Calculated properties

[HISS] In₄Au₅Ni (C2/m, monoclinic): calculated band gap = 0.00 eV
[vdW-DF2] Co2Ga3 (P-3m1) (remark: doubtful: it includes the strain energy of another functional's geometry): formation energy = -0.01 eV/atom
[DFT (PBEsol)] CoGdSi₃ (I4mm, tetragonal), point defect Ni_Si (5-fold site), 1/15 substitution: substitution energy = 0.14 eV
[BEEF-vdW] Ag₂SrBaAsSb (Imm2, orthorhombic): density of states within about 0.4 eV of the Fermi level = 0.092 states/eV per atom
[rSCAN] Ta3C2N (Ama2): density of states within about 0.4 eV of the Fermi level = 0.405 states/eV per atom
[r2SCAN meta-GGA] Ag₂RhSr₅ (P1̄, triclinic), point defect Au_Rh, 1/4 substitution: lattice constant a = 7.541 Å, lattice constant b = 8.434 Å, lattice constant c = 9.950 Å, mean distance from the doped site to its 6 nearest neighbours = 3.108 Å, change in volume per atom = 1.475 %
[optB88-vdW] PdNbSi (Pnma, orthorhombic), (010) face, 5.6 Å thick film: work function = 4.67 eV
[HSE06 hybrid DFT] CuBaO₆I (P312, trigonal), point defect S_O, 2.08% S-doped: calculated widest gap near the Fermi level = 1.762 eV, calculated gap between filled and empty levels = 1.762 eV, net spin moment of the cell = 14 μB, largest spin moment on one atom = 1.086 μB
[HSE06 hybrid DFT] molybdic anhydride (Pnna, orthorhombic), point defect N_O (next to 1 Mo), 1/24 substitution: calculated widest gap near the Fermi level = 1.696 eV, calculated gap between filled and empty levels = 1.696 eV, net spin moment of the cell = 1 μB, largest spin moment on one atom = 0.601 μB; vs experimental value: undoped MoO3 (orthorhombic alpha-MoO3, Pnma): band gap 3.2 eV
[HSE06 hybrid DFT] Ti₂GeO₆ (P4₂/mnm, tetragonal): lattice constant a = 4.522 Å, lattice constant c = 8.779 Å, density = 4.890 g/cm³, mean distance to the nearest neighbour = 1.900 Å, shortest distance between two atoms = 1.878 Å
[r2SCAN meta-GGA] ThSi2-type yttrium disilicide (I4₁/amd, tetragonal), point defect Ca_Y, 1/10 substitution: lattice constant a = 4.012 Å, lattice constant c = 14.35 Å, mean distance from the doped site to its 12 nearest neighbours = 3.103 Å, change in volume per atom = 0.672 %
[MACE-MPA-0 (machine-learned potential)] half-Heusler NiTiGe (F4̄3m, cubic), (110) face, 11.9 Å thick film: surface energy = 1.82 J/m2
[DFT (PBEsol)] V₂Sc₂O₇ (C2/m, monoclinic), point defect Mn_Sc, 1/6 substitution: substitution energy = 4.89 eV
[r2SCAN meta-GGA] Nb₂Y₂C₃ (P1̄, triclinic), point defect Y_Nb (q = 0), 35-site supercell, all Δμ = 0 relative to the elemental phases: formation energy = 0.93 eV
[HSE06 hybrid DFT] niobyl arsenate (P4/n, tetragonal), (100) face, 9.9 Å thick film: electron affinity = 4.88 eV
[MACE-MPA-0 (machine-learned potential)] IrCo₅Cr₂ (I4/mmm, tetragonal): elastic Debye temperature = 532.5 K
[DFT (PBEsol)] Ga₂PtY₂ (C2/m, monoclinic), (010) face, 8.5 Å thick film (remark: doubtful: the cells may differ in a second way, such as a distortion that only some of them made, so their differences needn't come from the stated change): density of states within about 0.2 eV of the Fermi level = 0.660 states/eV per atom
[GAM] 6H-carborundum, point defect Cu_Si (site 1 of 3), 1/24 substitution: largest spin moment on one atom = 0.209 μB
[DFT (PBEsol)] Sn₃CuAg₁₁Sb (Pmm2, orthorhombic), point defect Sb_Sn (q = 0) (next to 11 Ag and 1 Cu), 32-atom supercell: density of states within about 0.4 eV of the Fermi level = 0.255 states/eV per atom
[r2SCAN+rVV10] TiTl₂LiCl₆ (R3̄, rhombohedral) (remark: doubtful: it includes the strain energy of another functional's geometry): formation energy = -1.72 eV/atom
[DFT (PBEsol)] Hf₅S₈ (R3̄m, rhombohedral), point defect Br_S (3-fold site), 1/16 substitution: density of states within about 0.4 eV of the Fermi level = 0.343 states/eV per atom
[r2SCAN meta-GGA] Fe₂CaSiP, thin (100)-oriented layer, thickness ~8 Å, Sr replacing the outermost Ca atoms: net magnetic moment = 0.92 μB/atom
[DFT (PBEsol)] Co₄Mn₃Ti (Im3̄m, cubic): density of states within about 0.4 eV of the Fermi level = 0.638 states/eV per atom, spin polarisation near the Fermi level = 58.26 %, largest spin moment on one atom = 2.759 μB, energy of mixing from TiCo and MnCo in the Pm-3m structure = -55.83 meV/atom
[r2SCAN meta-GGA] sodium chromate(VI) (I4̄2m, tetragonal), (100) face, 13.8 Å thick film: electron affinity = 3.92 eV
[r2SCAN meta-GGA] In₂RhY₆ (P6̄2m, hexagonal), point defect In_Y (q = 0) (14-fold site), 27-site supercell, all Δμ = 0 relative to the elemental phases: formation energy = -0.61 eV
[PBE0] delta′-strontium metasilicate: calculated widest gap near the Fermi level = 7.232 eV, calculated gap between filled and empty levels = 7.232 eV
[r2SCAN+SOC] In₂AgSr (Cmcm, orthorhombic), point defect In_Ag (q = 0), 32-atom supercell: density of states within about 0.4 eV of the Fermi level = 0.344 states/eV per atom
[DFT (PBEsol)] double perovskite MoMgBa₂O₆: bulk modulus = 135 GPa
[MS-B86bl] TiW4Si10 (I4/mmm), Al substituting for Si (site 5 of 5), 5% Al: density of states within about 0.4 eV of the Fermi level = 0.226 states/eV per atom
[HISS] caesium magnesium bromide (P6₃/mmc, hexagonal), (101̄0) face, 19.6 Å thick film: calculated smallest direct gap = 5.903 eV
[r2SCAN+rVV10] FeSb₂O₆ (P4₂/mnm, tetragonal), point defect V_O (q = 0) (site 1 of 2), 36-site supercell, all Δμ = 0 relative to the elemental phases (remark: doubtful: it includes the strain energy of another functional's geometry): formation energy = 3.52 eV
[r2SCAN meta-GGA] WGe2 (Pnma), (001) surface, 8.5 Å film: mean distance to the nearest neighbour = 2.576 Å, distance between the film's outermost nuclei = 6.865 Å, shortest distance between two atoms = 2.519 Å